First-principles data

## zirconium carbide (Fm3̄m, #225), on the lattice of TaC
SCAN results
computed energy gap: 0.00 eV

## Al3PAs2 (I-4m2)
GW (G₀W₀@PBE) results
computed energy gap: 2.09 eV

## RuS2 (Pa-3), on the lattice of RuSe2
WC results
computed energy gap: 0.52 eV
experiment: unstrained RuS2 (Pa-3): band gap 1.22 eV (single crystal, optical absorption)

## carbon (R3̄m, #166)
HSE06 results
computed energy gap: 0.00 eV
experiment: C (diamond, Fd-3m): band gap 5.45 eV

## cesium auride (Pm3̄m, #221)
PBEsol results
computed energy gap: 0.77 eV
experiment: band gap 2.5 eV

## CsCl-type cesium bromide
PBE0 results
computed energy gap: 6.42 eV
experiment: band gap 7.3 eV

## B1 scandium monosulfide, +1.6% uniaxial strain along [001]
r2SCAN results
computed energy gap: 0.00 eV
experiment: unstrained ScS (Fm-3m): band gap 0 eV (metallic, no gap)

## hexagonal LiO (P63/mmc)
HSE06@PBE results
computed energy gap: 4.42 eV
experiment: optical gap 3.0 eV (powder, 295 K, UV/Vis diffuse reflectance)

## NbSiAs (P4/nmm, #129), at 2 GPa
PBEsol results
computed energy gap: 0.00 eV
experiment: NbSiAs (PbFCl type, P4/nmm) at ambient pressure: band gap 0 eV (a metal, no gap)

## lithium antimonide (Fm3̄m, #225), +1.6% uniaxial strain along [110]
GW (G₀W₀@PBEsol) results
computed energy gap: 1.18 eV
experiment: unstrained Li3Sb (β, Fm-3m): band gap 1.25 eV

## half-Heusler SnPtTi (F4̄3m, #216)
GW (G₀W₀@PBE) results
computed energy gap: 1.06 eV

## marcasite-type iron diselenide (Pnnm, #58), +2% uniaxial strain along [001], other dimensions held
GW (G₀W₀@PBE) results
computed energy gap: 0.63 eV
experiment: unstrained FeSe2 (Pnnm): band gap 0.9 eV